Computed values

r2SCAN predicts that the potassium zirconium sulfide KZr2S2 (R-3m) (spin-paired calculation) has a crystal density of 4.10 g/cm3, a cohesive energy of 4.98 eV atom⁻¹ and a density of states at the Fermi level of 0.756 per eV per atom.
r2SCAN gives the lanthanum nickel germanide LaNiGe (P-6m2) an enthalpy of formation of -0.74 eV atom⁻¹.
PBEsol gives Si:H (3 extra H, geometry 727762) an energy difference ΔE with respect to the starting configuration of 0.04 eV.
r2SCAN+rVV10 predicts that KPbOF (P4/nmm) has a crystal density of 5.24 g/cm3, an energy relative to competing phases of 95 meV atom⁻¹ and a cohesive energy of 3.96 eV atom⁻¹.
r2SCAN gives a (001) slab of intermetallic Pd2Pt3Ga (C2/m) a γ_surf of 1.32 J/m^2.
RPBE against the same mixture gives NbPS (Immm) (compare: mixture) an energy above the competing-phase mixture (RPBE) of 76 meV atom⁻¹.
r2SCAN gives antiperovskite La3InO (Pm-3m) a crystal density of 6.92 g/cm3, an energy relative to competing phases of -61 meV atom⁻¹, a cohesive energy of 5.00 eV atom⁻¹ and a density of states at the Fermi level of 0.53 per eV per atom.
HSE06 gives ZrOSe (P213) a calculated bandgap of 2.95 eV.
HSE06 predicts that InPS4 (C2/m) has a calculated direct band gap of 2.54 eV. When InPS4 (I-4) is measured, the band gap is 3.44 eV.
PBE gives the (111) surface of PdCu5 (F-43m) a γ_surf of 1.19 J/m^2.
r2SCAN+rVV10 predicts that the cesium lithium scandium bromide Cs2LiScBr6 (P-6m2) has an enthalpy of formation of -1.99 eV atom⁻¹.
PBE predicts that a (041) slab of intermetallic Ba2Rh (Cmcm) has an E_vac − EF of 2.32 eV.
r2SCAN gives La2Rh2Pb (P4/mbm) a V/N of 23.7 Å³/atom.
r2SCAN predicts that the strontium lanthanum hydride Sr2La3H13 (C2) has a V/N of 12.5 Å³/atom.
HSE (25% exact exchange, 33% in cubic BN) defect energies in mass action gives BAs, doped with 10^18.83 cm⁻³ Be, grown at 900 °C with anion share 0 and 10^−1 bar of hydrogen, annealed at 600 °C a log₁₀ of the valence-band hole concentration in cm⁻³ of 18.83 and a μ − μ_sat of -0.117 eV.
HSE06 predicts that 2H delafossite CuAlO2 has an enthalpy of formation of -2.19 eV atom⁻¹.